Computed values

Formula, Symmetry, System, Theory, Remark, Volume [A^3/atom], experiment
monoclinic C4H12AgN2O6, "C2/c, #15", -, vdW-DF-C09, -, 8.1, -
beta-oxygen (O), -, -, r²SCAN+D3(BJ), -, 18.2, -
rhombohedral Cd3Hg2Se4Te, "R3m, #160", -, PET-OMAD-S+D3(BJ) (machine-learned potential), -, 28.6, -
tetragonal MgCd2Hg2Te5, "I-4m2, #119", +2% uniaxial strain along [001], r2SCAN, -, 35.2, -
rhombohedral Cr3Mo3Sn2, "R-3, #148", -, SevenNet-l3i5 (machine-learned potential), -, 15.3, -
rhombohedral KYbO2, "R-3m, #166", -, MACE-MPA-0 (machine-learned potential), -, 16.4, -
NaNCO, Cmcm, at 8 GPa, SevenNet-l3i5+D3(BJ) (machine-learned potential), doubtful: it relaxed to a cell whose proportions differ from the given one's by over 8%, 12.4, -
trigonal ordered GaSe0.625S0.375, "P3m1, #156", at 0.5 GPa, MACE-MPA-0+D3(BJ) (machine-learned potential), -, 23.5, -
rhombohedral V4Cr, "R-3m, #166", -3% uniaxial strain along [0001], BEEF-vdW, -, 13.0, -
tetragonal mercuric tungstate, "I41/a, #88", -, PBEsol, -, 12.9, "HgWO4 (C2/c): volume 13.47 Å³/atom (295 K, diffraction)"
trigonal Mo3Co2NiSi3, "P3m1, #156", -, LDA, -, 13.7, -
rhombohedral In6Al2Sb3As5, "R3m, #160", at 4 GPa, r2SCAN, -, 27.7, -
tetragonal ScTa2Al4, "I4/mmm, #139", -, PET-MAD-S 1.6 (machine-learned potential), -, 17.5, -
tetragonal Li2SrGeSe4, "I-42m, #121", at 1.5 GPa, LDA, -, 21.9, -
rhombohedral Pb3Hg2S4Se, "R3m, #160", -, PBEsol, -, 23.9, -
Sn, R-3m, -, HISS+SOC, -, 26.8, Sn (I41/amd): volume 27.05 Å³/atom (diffraction)